## CuCdO2 [P3m1], ε_[0001] = +1.6%, uniaxial
DFT (LDA) results
net magnetic moment μ: 0.00 μB/atom

## Al5Cu3 [Pm], biaxially strained by -1.2% in the (001) plane
EAM (force field) results
volume: 13.2 Å³/atom

## Al4InN5 [R-3m]
DFT-r2SCAN results
CBM effective mass: 0.53 m_e

## wurtzite InP [P63mc]
DFT-HSE06 results
calculated band gap E_g: 1.45 eV
experiment: InP (P63mc): band gap = 1.42 eV (nanostructure, 300 K, photoluminescence)

## LiNb2AgO6 [R32]
DFT-PBEsol results
directionally averaged hole effective mass (harmonic mean): 1.810 m_e

## NbTaK6O16 [C2], biaxially strained by -3% in the (001) plane
HSE06@PBE results
calculated band gap E_g: 5.22 eV

## Ti2CaBaO6 [P4/mmm]
PW91 results
remark: doubtful
directionally averaged hole effective mass (harmonic mean): 1.575 m_e

## Ca2PbSnO6 [P4/mmm]
SevenNet-l3i5 (machine-learned potential) results
formation energy from the elements: -1.75 eV/atom

## Be2Zn3SeTe4 [Imm2]
DFT (LDA) results
density: 5.618 g cm⁻³
mean distance to the closest neighbouring atom: 2.465 Å
unit-cell parameter a: 4.057 Å
b-axis length: 4.065 Å
length of lattice vector c: 28.80 Å
average nearest-neighbor distance at the 4-coordinate Be site: 2.407 Å

## WC-type NbN [P-6m2], +1% uniaxial strain along [1-100]
DFT-PBEsol results
softest optical mode frequency at q = 0 (negative if unstable): 519.2 cm⁻¹

## Y2GaInSc2N6 [C2]
DFT (LDA) results
directionally averaged hole effective mass (harmonic mean): 0.616 m_e

## SnZrS4 [P-3m1]
DFT-PBE results
directionally averaged hole effective mass (harmonic mean): 0.742 m_e

## Li4AsH [I41/a]
DFT (LDA) results
CBM effective mass: 0.30 m_e

## CdPbSSe [Pmm2]
DFT-PBE results
density: 6.519 g cm⁻³
mean distance to the closest neighbouring atom: 2.742 Å
unit-cell parameter a: 4.320 Å
b-axis length: 5.746 Å
length of lattice vector c: 4.419 Å
average nearest-neighbor distance at the 2-coordinate Cd site: 2.566 Å

## TiCdCu2Te4 [I-42m], ε_[110] = +1%, uniaxial
DFT-PBE results
average strain perpendicular to the loading direction: -0.355 %

## rock-salt InN [Fm-3m], -0.75% biaxial strain in the (001) plane
DFT-PBE results
volume: 13.1 Å³/atom
experiment: unstrained InN (P63mc): volume = 15.39 Å³/atom (diffraction)

## Fe2Cs2As2O7 [Imm2]
PBE+U results
formation energy from the elements: -1.83 eV/atom

## rocksalt CdS
DFT (LDA) results
G_VRH: 40.68 GPa
E_Hill: 106.5 GPa
C11: 158.3 GPa
C12: 60.79 GPa
C44: 36.03 GPa
ν_H: 0.310
experiment: CdS (P63mc): shear modulus = 15 GPa; CdS (hexagonal, P63mc): Young's modulus = 42 GPa (293 K, polycrystal average from single-crystal data), Poisson's ratio = 0.38 (polycrystal, 293 K)

## AlAg2Ba [R-3m]
PET-OMat-S (machine-learned potential) results
G_VRH: 16.21 GPa
E_Hill: 42.88 GPa
C11: 79.45 GPa
C12: 35.83 GPa
C13: 19.29 GPa
C33: 62.23 GPa

## AlGaScN3 [P3m1]
DFT-PBEsol results
compression modulus: 172 GPa

## Ga8P3NAs4 [R3m], biaxially strained by +0.75% in the (0001) plane
DFT-HSE06 results
calculated band gap E_g: 0.00 eV

## wurtzite CdSe
DFT-HSE06 results
calculated band gap E_g: 1.31 eV
experiment: band gap = 1.7 eV (bulk)

## V2O5 [I4/mmm], at 10 GPa
PET-OMat-S (machine-learned potential) results
volume: 14.8 Å³/atom
experiment: V2O5 (Pmmn) at ambient pressure: volume = 12.91 Å³/atom (diffraction)

## TiMoC [P3m1]
DFT-PBE results
bulk resistivity × MFP, basal plane: 21.44 10⁻¹⁶ Ω m²
ρ × λ parallel to the c axis: 19.48 10⁻¹⁶ Ω m²